Calculated properties

- TiWRuAl₂ (I4mm), -1% strain applied along the [100] axis: MACE-MPA-0 (machine-learned potential) strain energy 0.893 meV per atom, longitudinal stress in uniaxial tension (+) or compression (−) -1.913 GPa
- ordered Mg₀.₅Zn₀.₅F₂ (Cmmm), -2.25% biaxial strain parallel to (001), zero out-of-plane strain: HSE06@PBE calculated bandgap energy 7.8 eV
- Fe₃Co₂Pt (P4/mmm): DFT-PBEsol density of states N(E) averaged over approximately EF ± 0.2 eV 0.717 states/eV per atom, near-EF spin polarization -52.07 %, highest spin magnetic moment among all atomic sites 2.755 Bohr magnetons
- V₄B₆O₁₅ (R3): PBE+U highest spin magnetic moment among all atomic sites 1.890 Bohr magnetons
- gamma-Zn₃P₂O₈ (P2₁/c), -1% strain applied along the [010] axis: DFT (LDA) electron effective mass 0.42 m₀
- ordered In₀.₅Ga₀.₅S (P6̄m2): PBE+D3(BJ) lowest q = 0 optical phonon frequency ν_opt (minus sign if imaginary) 18.09 cm⁻¹
- ZrSiC₂ (P6₃mc), -0.75% strain applied along the [0001] axis: DFT-r2SCAN avg. transverse strain εT 0.192 %
- Ba₂ZrTiO₆ (Pmm2), -1% (001) biaxial strain: SevenNet-0+D3(BJ) (machine-learned potential) strain energy 2.765 meV per atom, half-trace of the in-plane stress tensor (compression negative) -3.154 GPa
- HfSSe, nanosheet: DFT-HSE06 ionization potential 6.4 eV
- ordered GaP₀.₂As₀.₈ (R3m): DFT-r2SCAN hole eff. mass (directional harmonic avg.) 0.147 m₀
- In₃P₂Sb (Imm2): PET-OMat-S (machine-learned potential) Debye characteristic temperature from elastic data 247.8 K
- BiSbI6, sheet, +0.8% biaxial strain in its plane: SevenNet-l3i5+D3(BJ) (machine-learned potential) (remark: without LO-TO splitting) highest-frequency Γ mode without LO–TO splitting 141 cm⁻¹
- BaSrZr₂O₆ (P4/mmm): DFT-PBE electron effective mass 0.51 m₀
- Ni₃Cu₃Sn₂ (R3̄m): PET-OMat-S (machine-learned potential) volume 14 Å^3/atom
- Hg₄SnGeSe₈ (C2), +3.6% strain applied along the [010] axis: DFT-r2SCAN strain energy 2.998 meV per atom, longitudinal stress in uniaxial tension (+) or compression (−) 0.961 GPa
- SiHfO₄ (Cmmm): DFT-PBEsol (remark: without LO-TO splitting) highest-frequency Γ mode without LO–TO splitting 853 cm⁻¹; vs experiment: SiHfO4 (I41/amd): highest zone-centre phonon 1018 cm⁻¹ (Raman spectroscopy)
- ZrSSe, nanosheet, biaxial strain ε∥ = +1.5%: DFT-PBEsol hole eff. mass (directional harmonic avg.) 0.199 m₀, strain energy 4.117 meV per atom, mean in-plane stress (σxx + σyy)/2 (negative in compression) 1.244 N/m
- Co3Ni4Cu3 (P3m1), -3% biaxial strain in the (0001) plane: DFT-PBEsol volume 10 Å^3/atom
- TaSe2 (P63/mmc): PBE+D3(BJ) cell length a 3.423 Å, lattice parameter c 12.70 Å, density 8.734 g cm⁻³, average nearest-neighbor distance ⟨dNN⟩ 2.595 Å, shortest Ta nearest-neighbor distance 2.595 Å; vs experiment: a = 3.434, c = 12.692 Å (2H), density 8.669 g/cm³ (2H)
- PtPdAu₂ (P2/m): EAM (force field) lowest q = 0 optical phonon frequency ν_opt (minus sign if imaginary) 32.95 cm⁻¹
- LaYO₃ (P3m1): GW (G₀W₀@PBE) calculated bandgap energy 5.9 eV
- HfVO₄ (P4̄m2): r2SCAN0 highest spin magnetic moment among all atomic sites 1.052 Bohr magnetons
- ZrNb₂N₃ (Immm): WC density of states N(E) averaged over approximately EF ± 0.2 eV 0.387 states/eV per atom
- AuCdSb (F4̄3m): DFT-PBE density of states N(E) averaged over approximately EF ± 0.2 eV 0.304 states/eV per atom, Fermi-surface average of vF 8.905 10⁵ m/s
- InGa₂Al₂P₅ (R3m), +3% biaxial strain parallel to (112̄0), zero out-of-plane strain: DFT-PBEsol hole eff. mass (directional harmonic avg.) 0.272 m₀, strain energy 21.74 meV per atom, half-trace of the in-plane stress tensor (compression negative) 5.214 GPa
- L12 Pd₃Pt (Pm3̄m): revPBE bulk modulus B 179 GPa
- TiMo₂ReTe₈ (P6̄m2), at 1 gigapascals: DFT (LDA) density of states N(E) averaged over approximately EF ± 0.4 eV 0.439 states/eV per atom
- tetragonal SrZrO₃: PET-OMat-S (machine-learned potential) volume 14 Å^3/atom; vs experiment: SrZrO3 (Pnma): volume 13.79 Å³/atom (diffraction)
- In₂S₃ (Cc): DFT-PBEsol volume 25 Å^3/atom; vs experiment: In2S3 (R-3c): volume 21.83 Å³/atom (diffraction)
- ZrW₂TiSi₄ (Pmm2): DFT-PBEsol formation energy per atom -0.3 eV per atom
- FeCo₂ (I4/mmm): DFT-PBE net magnetization 1.9 Bohr magnetons per atom
- GeTiO₃ (R3̄), -3% biaxial strain parallel to (0001), zero out-of-plane strain: rev-vdW-DF2 hole eff. mass (directional harmonic avg.) 0.563 m₀, strain energy 21.82 meV per atom, half-trace of the in-plane stress tensor (compression negative) -8.326 GPa